When tetragonal Ti2ScNaO6 in P4/mmm is calculated with HSE06 hybrid DFT, the calculated band-gap energy is 2.9 eV.
We ran r2SCAN meta-GGA on monoclinic SnTi5C6 in C2/m and found that its formation energy per atom is -0.5 eV per atom.
When monoclinic PtHfSe4 in C2/m ((100) biaxial strain, ε = +2.4%) is calculated with PBE+D3(BJ), the calculated band-gap energy is 0.0 eV.
When stishovite (SiO2) in P42/mnm is calculated with LAK, the calculated band-gap energy is 6.7 eV. When it is measured, the optical gap is 8.75 eV (single crystal, 290 K, optical absorption threshold).
We ran DFT (PBE) on orthorhombic VHfO4 in Pmn21 (remark: doubtful: it includes the strain energy of another functional's geometry) and found that its energy difference ΔE with respect to the I-4m2 phase is -7.45 meV/atom.
When trigonal AlSc5N6 in P31m is calculated with WC, the calculated band-gap energy is 0.7 eV.
When monoclinic Hg2CdS3 in C2 is calculated with DFT (PBEsol), the theoretical density is 7.311 g/cm³, the lattice parameter along the a axis is 6.949 Å, the length of lattice vector c is 9.487 Å and the average distance from the S site to the atoms in its nearest-neighbour shell is 2.612 Å.
When NaSrP in P-62m (+1% biaxial strain in the (0001) plane) is calculated with DFT (PBEsol), the cell volume per atom is 25 A^3/atom.
When tetragonal ZrHf3O8 in P-4m2 (at a pressure of 12 GPa) is calculated with GLLB-SC, the calculated Eg (direct) is 7.578 eV.
When orthorhombic NiPtCoFe in Pmmm is calculated with DFT (PBEsol) (remark: without LO-TO splitting), the top zone-centre optical mode is 260 cm^-1.
We ran DFT (PBEsol) on orthorhombic Ni3Fe5 in Cmmm and found that its net magnetization is 1.9 μB/atom. Measurements on Fe0.625Ni0.375 (alloy) find a saturation moment per atom of 1.914 μB (2 K, mean moment, mainly fcc).
When Au2PdInSn4 in P2/m is calculated with rev-vdW-DF2, the cell volume per atom is 25 A^3/atom.
We ran DFT (PBEsol) on tetragonal CaLiSb in P4/nmm and found that its reciprocal of the direction-averaged inverse hole effective mass is 0.270 m₀, its shear modulus (VRH average) is 28.33 GPa, its VRH-averaged elastic modulus E is 68.50 GPa, its elastic constant C11 is 87.53 GPa and its elastic constant C12 is 14.35 GPa.
We ran DFT-LDA on cubic Zr2SrBaO6 in Fm-3m ((001) biaxial strain, ε = -1.6%) and found that its cell volume per atom is 14 A^3/atom.
We ran DFT-LDA on MgMn in Pm-3m (remark: not the ground state) and found that its net magnetization is 1.5 μB/atom.
We ran DFT (PBE) on hexagonal Hf3Sc in P63/mmc (ε_[0001] = +1.6%, uniaxial) and found that its electronic density of states near the Fermi level (within about 0.2 eV) is 0.762 states/eV per atom, its energy difference ΔE with respect to the unstrained lattice is 2.756 meV/atom and its stress along the uniaxial loading direction (positive for tension) is 2.315 GPa.